- lithium niobite (LiNbO2), -3% uniaxial strain along [11-20]: DFT (r2SCAN) c 10.48 Å, theoretical density 5.855 g/cc, average nearest-neighbour interatomic distance 2.086 Å, smallest first-neighbour distance of niobium 2.116 Å, maximum first-shell bond length around niobium 2.150 Å, average transverse strain 0.605 % [measured: unstrained LiNbO2 (P63/mmc): a = 2.9, c = 10.46 Å (experimental value quoted from earlier work)]
- InGa3Al2N6 (indium gallium aluminum nitride) (space group Cm): DFT (r2SCAN) (remark: without LO-TO splitting) highest Γ-point phonon frequency 763 cm⁻¹